First-principles data

At the MACE-MPA-0 (machine-learned potential) level, YInB2N4 (Cm) (at 10 GPa) shows a V/N of 10 A^3/atom.
According to PET-OMat-S+D3(BJ) (machine-learned potential), orthorhombic TiBaO3 (+0.75% biaxial strain in the (010) plane) has a V/N of 13 A^3/atom. As measured, unstrained TiBaO3 (Amm2) has a volume of 12.85 Å³/atom (diffraction).